First-principles data

r²SCAN+rVV10 gives Tl2CaSe2 (R-3m) a ΔE<sub>f</sub> of -1.17 eV per atom.
r2SCAN meta-GGA predicts that CrMo<sub>17</sub>N<sub>36</sub> (No. 160) has a mean atomic volume of 9.4 Å³/atom.
RPBE predicts that the (120) facet of ordered In<sub>0.2</sub>Al<sub>0.8</sub>Sb (No. 82) (slab: large) has a RPBE adsorption energy of H of 0.63 eV.
HSEsol gives Cs<sub>5</sub>AsS<sub>4</sub>Cl<sub>2</sub> (No. 38) a total magnetic moment per atom of 0.00 Bohr magnetons per atom.
r2SCAN meta-GGA predicts that the (010) facet of α-LiSiON has a CBM depth below vacuum (semi-local functional) of -0.32 eV and an ionisation potential from a semi-local functional of 5.84 eV.
r2SCAN meta-GGA gives Ca<sub>3</sub>AsN (No. 62) a mean atomic volume of 21.3 Å³/atom. In experiments on it, the volume is 21.59 Å³/atom (diffraction).
r2SCAN meta-GGA predicts that ordered Cd<sub>0.2</sub>Zn<sub>0.8</sub>S (No. 156) has a theoretical band gap E<sub>g</sub> of 1.97 eV. Experiment gives Cd0.2Zn0.8S (alloy, F-43m) a band gap of 3.25 eV (film, 190 nm, optical absorption).
the study of doping limits (r²SCAN, against HSE06's band edges) gives yttrium oxyselenide (Y<sub>2</sub>O<sub>2</sub>Se) (No. 164) an n-type dopability limit below the conduction-band minimum (CBM) of -0.65 eV and a lowest Fermi level attainable by p-type doping, referenced to the VBM of -0.51 eV.
r2SCAN meta-GGA gives the (10-1) facet of Zn<sub>7</sub>BeTe<sub>8</sub>O<sub>32</sub> (No. 5) a surface energy of 1.33 J/m^2.
a hybrid's calculation of manganese's light (HSE06 ΔSCF on r²SCAN+U's structure, scaled to measurement) gives ordered Mg<sub>0.4</sub>Cd<sub>0.2</sub>Zn<sub>0.4</sub>S (No. 119) an E<sub>em</sub>(Mn²⁺) of 2.157 eV.
r2SCAN meta-GGA gives Fe3Al13 (R3c) a mean atomic volume of 14.3 Å³/atom.
r²SCAN+rVV10 predicts that cubic perovskite barium titanate has a mean atomic volume of 12.6 Å³/atom. Experimentally, it has a volume of 12.86 Å³/atom (diffraction).
HSE06 hybrid DFT gives CdGe15Si16S48 (P1) a theoretical electronic band gap E<sub>g</sub> with SOC included of 2.90 eV.
r2SCAN meta-GGA gives MoAlB MAB phase a total magnetic moment per atom of 0.00 Bohr magnetons per atom.
r²SCAN+rVV10 gives MnNi<sub>3</sub>Ge<sub>2</sub> (No. 194) a lowest antisite pair formation energy of 0.64 eV.
r2SCAN meta-GGA predicts that Ca<sub>8</sub>Y (No. 139) has a crystallographic density D<sub>x</sub> of 1.81 g/cm3, an energy relative to competing phases of 52 meV/atom, a cohesive energy per atom of 2.26 eV per atom and a DOS at the Fermi level of 1.16 per eV per atom.